Simulation summary

With BEEF-vdW, we obtain for Nb2TiTa5 [Imm2] a computed E$_{gap}$ of 0.0 eV.

Calculations on tetragonal AgLa$_{5}$S$_{8}$ [#82] (+0.8% biaxial strain in the (100) plane) with r2SCAN0 yield a computed E$_{gap}$ of 3.4 eV.

Calculations on hexagonal Gd2O3 [P-3m1] (-1.6% biaxial strain in the (11-20) plane) with HSE06 (remark: doubtful: the k-points may have missed a band edge, or a crossing of bands) yield a computed E$_{gap}$ of 5.5 eV. Experimentally, unstrained Gd2O3 (bixbyite, Ia-3) has a band gap of 5.3 eV.

With HSE06, we obtain for monoclinic nickel(II) tungstate (spins up-up-down-down) a computed E$_{gap}$ of 3.7 eV. In the lab, NiWO4 (P2/c) shows an optical gap of 3.0 eV (from a Tauc plot that assumes an indirect gap, at room temperature, by optical absorption, on a platelet of compacted powder).

With HSE06, we obtain for rhombohedral BrF$_{2}$Na [#166] (-3.6% biaxial strain in the (0001) plane) a computed E$_{gap}$ of 2.9 eV.

Calculations on Pt4Cd3Al [I4/mmm] with HSEsol yield a computed E$_{gap}$ of 0.0 eV.

Calculations on InGa3P3Sb [P3m1] with BEEF-vdW yield a computed E$_{gap}$ of 0.0 eV.

With HSE06, we obtain for orthorhombic Hg$_{3}$MgSe$_{2}$Te$_{2}$ [#35] a computed E$_{gap}$ of 0.6 eV.

With PBEsol+DMFT, we obtain for hexagonal PtScTi [#189] a computed E$_{gap}$ of 0.0 eV.

Calculations on monoclinic Mo$_{2}$S$_{2}$SeTe$_{5}$W$_{2}$ [#8] (-1.5% biaxial strain in the (001) plane) with LDA yield a computed E$_{gap}$ of 0.9 eV.

Calculations on orthorhombic CoPtRhTa [#47] (-0.5% uniaxial strain along [001]) with r2SCAN-L yield a computed E$_{gap}$ of 0.0 eV.

Calculations on cubic Bi$_{2}$HgSn [#225] (at 3 GPa) with HSE06 yield a computed E$_{gap}$ of 0.0 eV.

With r2SCAN, we obtain for orthorhombic BNi$_{2}$Pd [#63] (+0.5% biaxial strain in the (001) plane) a computed E$_{gap}$ of 0.0 eV.

With r2SCAN, we obtain for hexagonal Hf$_{7}$P$_{3}$ [#186] a computed E$_{gap}$ of 0.0 eV.

With WC, we obtain for tetragonal In$_{4}$IrSc$_{5}$ [#123] (+0.5% biaxial strain in the (001) plane) a computed E$_{gap}$ of 0.0 eV.

With OFR2, we obtain for tetragonal MgO$_{5}$Sr$_{4}$ [#139] a computed E$_{gap}$ of 3.2 eV.

With HSE03, we obtain for cubic CoLiSiZr [#216] a computed E$_{gap}$ of 1.6 eV.

Calculations on triclinic C$_{6}$H$_{6}$N$_{4}$O$_{2}$ [#2] with r2SCAN+rVV10 yield a computed E$_{gap}$ of 2.6 eV.

Calculations on cubic IrPd$_{3}$ [#221] with r2SCAN+SOC yield a computed E$_{gap}$ of 0.0 eV.

Calculations on FePd2Au [P4/mmm] (spins parallel) with BEEF-vdW yield a computed E$_{gap}$ of 0.0 eV.

Calculations on hexagonal CsFO$_{3}$PbSi [#187] (on the lattice of CsPbCO3F) with WC yield a computed E$_{gap}$ of 3.1 eV.

With HSE06, we obtain for SrMg3PbN4 [Cm] (-3% uniaxial strain along [001]) a computed E$_{gap}$ of 1.3 eV.

With DD-r2SCANH, we obtain for K2Ti4O9 [C2/m] (at 16 GPa) a computed E$_{gap}$ of 5.9 eV. In experiments on K2Ti4O9 (C2/m) at ambient pressure, the band gap is 3.54 eV (optical absorption edge).

With HSE06, we obtain for CuBr3 [R-3m] a computed E$_{gap}$ of 0.5 eV.